Simulation summary

crystal & space group & case & method & remark & conduction-band effective mass [m_0] & experiment \\
\hline
monoclinic CsRbSc$_{2}$Se$_{4}$ & No. 12 & -1.5% [001] uniaxial strain, lateral dimensions fixed & DFT-LDA & doubtful & 0.60 & - \\
cubic Cs$_{2}$PdF$_{6}$ & No. 225 & [111] axis strained uniaxially by -1% & DFT (PBEsol) & - & 3.10 & - \\
monoclinic GeSi$_{3}$ & No. 8 & - & RPBE & - & 0.26 & - \\
pyrophanite (MnTiO$_{3}$) & No. 148 & under +1.12% shear between [1$\bar{1}$00] and [11$\bar{2}$0] & DFT (PBE) & doubtful & 2.46 & - \\
tetragonal AlZr$_{2}$NbO$_{8}$ & No. 82 & [001] axis strained uniaxially by -1% & DFT (PBEsol) & - & 1.32 & - \\
hexagonal NaTlO & No. 186 & +1% biaxial strain parallel to (0001), zero out-of-plane strain & DFT-LDA & - & 0.26 & - \\
cubic GeC$_{7}$ & No. 215 & - & revPBE & - & 0.42 & - \\
alpha-AlPO$_{4}$ & - & +2% biaxial strain parallel to (0001), zero out-of-plane strain & DFT (PBE) & - & 0.52 & - \\
monoclinic ZnTiMoO$_{6}$ & No. 8 & - & RPBE & doubtful & 2.63 & - \\
tetragonal SnSiO$_{4}$ & No. 109 & ε$_{biax}$ = -2.4% in the (001) plane & r²SCAN+rVV10 & - & 0.31 & - \\
rhombohedral ScIn$_{3}$O$_{6}$ & No. 146 & +1.6% biaxial strain parallel to (0001), zero out-of-plane strain & LAK & - & 0.28 & - \\
cubic Al$_{3}$GaAs$_{4}$ & No. 215 & +4.5% biaxial strain parallel to (111), zero out-of-plane strain & r2SCAN meta-GGA & doubtful & 0.08 & - \\
wurtzite GaN & P63mc & - & GLLB-SC & - & 0.19 & electron mass = 0.2 m_e (wurtzite) \\
rhombohedral Li$_{2}$TaNbO$_{6}$ & No. 146 & ε$_{biax}$ = +2.25% in the (10$\bar{1}$0) plane & RPBE & doubtful & 2.67 & - \\
CsLuC2O6 & C2/c & +2% uniaxial strain along [100] & DFT (PBE) & - & 1.01 & - \\
Sn3GeO8 & P2 & +2% uniaxial strain along [010], other dimensions held & DFT (PBEsol) & - & 0.16 & - \\
GeTeO4 & Cmmm & - & DFT (PBEsol) & - & 0.86 & - \\
YInN2 & R-3m & on the lattice of ScInN2 & DFT (PBEsol) & - & 0.53 & - \\
HgS & P3221 & - & PW91 & - & 0.72 & HgS (zinc blende, F-43m): electron mass = 0.05 m_e \\
InS & - & freestanding sheet & DFT (PBE) & - & 0.41 & - \\
phenacite-type Ge$_{3}$N$_{4}$ & - & [1$\bar{1}$00] axis strained uniaxially by +2.25% & DFT (PBEsol) & - & 0.24 & - \\
trigonal Ga$_{3}$PAs$_{2}$ & No. 156 & 6 GPa & DFT (PBE) & - & 0.18 & - \\
orthorhombic HfSiO$_{4}$ & No. 65 & 3 GPa & r2SCAN meta-GGA & - & 0.57 & - \\
tetragonal Ba$_{2}$ZrPbO$_{6}$ & No. 87 & - & DFT-LDA & - & 0.38 & - \\
trigonal NaAgCl$_{2}$ & No. 164 & - & DFT (PBEsol) & - & 0.39 & - \\
Sc2GaAl3N6 & Cm & -1% uniaxial strain along [001] & DFT (PBEsol) & - & 0.29 & - \\
tetragonal MgHgS$_{2}$ & No. 115 & - & PBE+D4 & - & 0.15 & - \\
monoclinic AlBN$_{2}$ & No. 8 & - & DFT (PBE) & - & 0.76 & - \\
CrMoO$_{6}$ & - & freestanding sheet, ε$_{biax}$ = -1% in plane & DFT-LDA & - & 0.89 & - \\
orthorhombic VTaO$_{4}$ & No. 36 & - & PBE+U & doubtful & 2.30 & - \\
Na2TeO3 & Pma2 & +1.5% uniaxial strain along [100], other dimensions held & RPBE & - & 1.00 & - \\
demicheleite-(Cl) (BiSCl) & Pnma & at 1.5 GPa & PBE+D3(BJ) & - & 0.92 & - \\